Computed values

## Ca₂Au₉Zn₂Sn (C222, #21)
r2SCAN results
atomic volume: 19 Å^3/atom

## LiInPaSe₃ (P2₁/m, #11)
r²SCAN+rVV10 results
atomic volume: 28 Å^3/atom

## Sc₃Rh₂In₄ (P-6, #174)
r2SCAN results
atomic volume: 20 Å^3/atom

## Mn₂RuN (R3m, #160)
r2SCAN results
atomic volume: 11 Å^3/atom

## SrAuSbSe₃ (P2₁/m, #11)
r²SCAN+rVV10 results
atomic volume: 25 Å^3/atom

## Na₂CdSiS₄ (I-4, #82)
r2SCAN results
atomic volume: 24 Å^3/atom

## Sr₆Ge₂N (P2₁/c, #14)
r2SCAN results
atomic volume: 32 Å^3/atom

## KBiSnS3 (P21/m)
r²SCAN+rVV10 results
atomic volume: 28 Å^3/atom

## MgIn2Sn3 (Cmmm)
r2SCAN results
atomic volume: 27 Å^3/atom

## C₄H₈Cl₃MoO₂ (P-1, #2)
r²SCAN+rVV10 results
atomic volume: 12 Å^3/atom
experiment: volume = 12.09 Å³/atom (100 K, diffraction)

## SrAuO₂ (Pmma, #51)
r2SCAN results
atomic volume: 16 Å^3/atom

## CsRbPb₂F₆ (Amm2, #38)
r2SCAN results
atomic volume: 22 Å^3/atom